Calculated properties

## cubic BH4K (#216)
DFT (r2SCAN) results
remark: without LO-TO splitting
maximum zone-center phonon frequency (no LO-TO splitting): 2375 cm^-1
measured: BH4K (Fm-3m): highest zone-centre phonon = 2312 cm⁻¹ (powder, 295 K, Raman)

## monoclinic CKO3 (#15)
DFT-PBEsol results
net spin moment: 0.0 Bohr magnetons per atom

## orthorhombic CNSTl (#57)
r²SCAN+rVV10 results
formation energy: 0.0 eV per atom
measured: formation enthalpy = 0.0726 eV/atom (298 K)

## ThTe2 (Pnma)
r²SCAN+rVV10 results
density ρ: 8.56 g/cm³
energy of cohesion: 5.21 eV per atom

## schiavinatoite (BNbO4), temperature: 300
Boltzmann equation in PET-MAD, on a structure that the potential relaxed and DFT didn't results
average lattice thermal conductivity at 300 K from the Boltzmann transport equation with a machine-learned potential: 34.85 W/mK
MLIP-BTE lattice thermal conductivity κL in the best-conducting direction at 300 K: 43.75 W/mK
lowest directional lattice thermal conductivity at 300 K from the Boltzmann transport equation with a machine-learning interatomic potential: 30.4 W/mK
κL,max/κL,min at 300 K (MLIP, BTE): 1.44
average isotopically pure lattice thermal conductivity at 300 K (BTE, machine-learning potential): 35.02 W/mK
avg. phonon linewidth/frequency (300 K, BTE, ML potential): 0.7 %

## hexagonal Ge3La2Zn6 (#189)
DFT (r2SCAN) results
net spin moment: 0.0 Bohr magnetons per atom

## orthorhombic CCr3Ge (#63)
DFT-PBEsol results
formation energy: -0.1 eV per atom

## TlLuW2O8 (P-3m1)
r²SCAN+rVV10 results
frequency of the softest optical mode at the Brillouin-zone center: 26 cm^-1
highest Γ-point phonon frequency including LO–TO splitting: 1009 cm^-1

## hexagonal Co2P3W (#187)
DFT (r2SCAN) results
calculated Eg: 0.0 eV

## Sr2LaTaO6 (P21/c), temperature: 300
Boltzmann equation in r²SCAN results
avg. lattice thermal conductivity (LTC) at 300 K with the r2SCAN meta-GGA: 1.79 W/mK
lowest directional κL at 300 K (r2SCAN, phonon BTE): 1.70 W/mK
lattice thermal conductivity anisotropy ratio κ_max/κ_min at 300 K (BTE, r2SCAN): 1.14
average frequency-normalised phonon linewidth at 300 K (Boltzmann transport, r2SCAN): 5.0 %
Wigner coherence term as a fraction of the total lattice thermal conductivity at 300 K (r2SCAN, Boltzmann transport): 30 %

## rhombohedral GdLiS2 (#166)
DFT (r2SCAN) results
formation energy: -2.1 eV per atom

## tetragonal Cl3Na4PZn (#129)
r²SCAN+rVV10 with independent particles and HSE06's gap results
electronic contribution to the relative permittivity at the independent-particle level: 4.01
variation of the optical absorption onset with polarisation: 1.27 eV
photovoltaic efficiency limit for an absorber thickness of 500 nm: 11.7 %
absorption coefficient at 589 nm: 0.00 per μm

## trigonal CuNiSb2 (#164)
DFT (r2SCAN) results
density ρ: 8.31 g/cm³
energy above the convex hull of competing phases: 14 meV/atom
energy of cohesion: 3.54 eV per atom
density of states at the Fermi level: 0.35 per eV per atom

## monoclinic AsISe (#14)
r²SCAN+rVV10 results
density ρ: 5.17 g/cm³
energy above the convex hull of competing phases: -21 meV/atom
energy of cohesion: 2.59 eV per atom

## monoclinic AlO4Ta (#13)
DD-r²SCANH with spin-orbit coupling results
calculated Eg: 6.3 eV

## orthorhombic B4FeMn2 (#71)
phonons alone in PBEsol, with the spins held in order, at 300 K results
ρph(300 K): 69.39 μΩ·cm
electron MFP for e-ph scattering ℓe-ph(300 K): 1.7 nm

## orthorhombic InMgPd (#62)
DFT (r2SCAN) results
fraction of incident solar radiation absorbed by a flat surface: 31 %
localized surface plasmon resonance quality factor −ε1/ε2 at 633 nm: 0.61
reflectance at 633 nm: 62 %
T_vis (daylight, 10 nm thick film): 27 %
difference in reflectivity between polarization directions at a wavelength of 633 nm: 27 points

## rhombohedral Sc2Te3 (#167), treated as non-magnetic
r²SCAN+rVV10 results
density ρ: 5.22 g/cm³
energy of cohesion: 4.59 eV per atom
measured: Sc2Te3 (hexagonal): density = 5.29 g/cm³ (298 K); Sc2Te3 (phase not stated): cohesive energy = 4.38 eV per atom (heats of formation)

## hexagonal I3NaSc (#182)
r²SCAN+rVV10, from the optical spectrum results
plasma frequency ωp of the free electrons: 1.84 eV

## tetragonal In2Li2Zn (#83)
DFT (r2SCAN) results
net spin moment: 0.0 Bohr magnetons per atom

## Li3Pd2Pt (P-62m)
DFT (r2SCAN) results
electron-phonon resistivity at 300 K: 4 μΩ·cm

## hexagonal NPZr2 (#194)
PET-MAD, Reuss's bound at 300 K (on a structure that the potential relaxed and DFT didn't) results
Reuss bulk modulus at 300 K from a machine-learning interatomic potential: 152 GPa

## tetragonal C2CaN2S2 (#137)
hybrid DFT (HSE06) results
calculated Eg: 4.8 eV

## tetragonal CaLaSi4Tc4 (#123)
PBEsol, at 300 K with vibrations results
PBEsol volume at 300 K including vibrational effects: 17.57 Å³/atom

## rhombohedral I2SeSn2 (#166)
rev-vdW-DF2 results
net spin moment: 0.0 Bohr magnetons per atom

## KBaGeP2 (Fmmm)
r²SCAN+rVV10 with independent particles and HSE06's gap results
electronic contribution to the relative permittivity at the independent-particle level: 8.94
variation of the optical absorption onset with polarisation: 0.39 eV
absorption coefficient at 589 nm: 29.50 per μm

## hexagonal Ga2ILa2 (#194)
DFT (r2SCAN) results
electron-phonon resistivity at 300 K: 55 μΩ·cm

## tetragonal Ca2KS12Sr2Ta3 (#122)
DFT (r2SCAN) results
calculated Kane energy at the minimum direct band gap: 0.67 eV

## CaMgBeN2 (C2/m)
DFT (r2SCAN) results
density ρ: 2.70 g/cm³
energy above the convex hull of competing phases: 135 meV/atom
energy of cohesion: 4.43 eV per atom

## orthorhombic PbSiTe3 (#36)
HSE06 with spin-orbit coupling results
calculated Eg: 0.8 eV

## orthorhombic AgCaO2 (#67)
r²SCAN+rVV10, from the optical spectrum results
plasma frequency ωp of the free electrons: 2.98 eV

## orthorhombic CsCu12Se12 (#69)
r²SCAN+rVV10 results
optical transmission window width above the lowest-energy plasmon: 0.16 eV
width of the hyperbolic energy window: 0.11 eV
metric chroma (C*): 50
CIELAB L*: 44
CIELAB a*: 49
colour coordinate b*: -11